First-principles data

- trigonal LiMgHf$_2$HgB$_7$ (P-3m1): r²SCAN volume 11.1 A^3/atom
- Ca2ZnO3 (Immm): r²SCAN volume 12.8 A^3/atom
- rhombohedral LaY$_2$B$_6$ (R-3m): r²SCAN volume 12.9 A^3/atom
- Fe4GaSb (P-62m): GGA-PBEsol volume 14.9 A^3/atom
- tetragonal BaSrInTaO$_6$ (I-4): r²SCAN volume 13.9 A^3/atom
- cubic Na$_3$LuF$_6$ (Ia-3): r²SCAN volume 14.6 A^3/atom
- orthorhombic cadmium silicon phosphide (CdSiP$_2$) (Pna2$_1$): r²SCAN volume 21.2 A^3/atom
- KSr2YPtZn3 (P-3m1): r²SCAN+rVV10 volume 32.5 A^3/atom
- tetragonal Ti$_4$Al$_3$Si (P4/mmm): r²SCAN volume 15.6 A^3/atom
- orthorhombic YBiTeO$_6$ (P2$_1$2$_1$2$_1$): HSE volume 14.2 A^3/atom
- triclinic (C$_{16}$H$_{17}$ONSe)(C$_{16}$H$_{17}$O$_2$N) (P1): r²SCAN+D4 volume 8.8 A^3/atom
- Na2Li9CuV12O36 (C2): r²SCAN volume 12.5 A^3/atom
- BN (Fmm2): r²SCAN+rVV10 volume 8.9 A^3/atom; vs experiment: BN (F-43m): volume = 5.91 Å³/atom (diffraction)
- TmNi2P2 (I4/mmm): r²SCAN volume 13.6 A^3/atom
- seifertite (silicon dioxide): r²SCAN volume 7.7 A^3/atom; vs experiment: SiO2 (P3221): volume = 12.58 Å³/atom (298 K, diffraction)
- CoSi4 (I41/amd): r²SCAN volume 13.9 A^3/atom
- rhombohedral Sc$_3$Ti$_5$N$_8$ (R-3m): r²SCAN volume 10.1 A^3/atom
- TaTe4S2 (P1): r²SCAN+rVV10 volume 30.0 A^3/atom
- tetragonal LiY$_4$AlSi$_2$ (I4/mcm): GGA-PBEsol volume 23.4 A^3/atom
- tetragonal Cd$_2$SnSiAs$_4$ (I-4): r²SCANh volume 25.9 A^3/atom
- tetragonal Fe$_3$Pt$_4$Al (P4/mmm): r²SCAN volume 14.0 A^3/atom
- CdGa2Se4 (C2221): r²SCAN+rVV10 volume 26.0 A^3/atom; vs experiment: CdGa2Se4 (I-4): volume = 25.28 Å³/atom (diffraction)
- TlLa15O24 (R-3): r²SCAN volume 18.2 A^3/atom
- FrRu2P2 (I4/mmm): r²SCAN volume 23.6 A^3/atom
- monoclinic GaZrF$_7$ (P2$_1$/c): r²SCAN volume 12.2 A^3/atom
- monoclinic Ga$_8$SbBr$_8$Cl$_7$ (P2): rev-vdW-DF2 volume 30.3 A^3/atom
- rhombohedral Y$_2$SiS (R-3m): r²SCAN+rVV10 volume 23.1 A^3/atom
- monoclinic Ba$_{24}$RhSb$_5$I$_{30}$ (C2/m): HSEsol volume 48.8 A^3/atom
- monoclinic Cs$_2$GeSe$_3$ (C2/m): r²SCAN volume 38.7 A^3/atom
- orthorhombic LiB$_6$C (Immm): r²SCAN volume 7.0 A^3/atom
- NdAlO3 (R-3c): HSE volume 10.6 A^3/atom; vs experiment: volume = 10.69 Å³/atom (diffraction)
- monoclinic Zr$_7$Ni$_8$AlAs$_8$ (Pm): r²SCAN volume 15.3 A^3/atom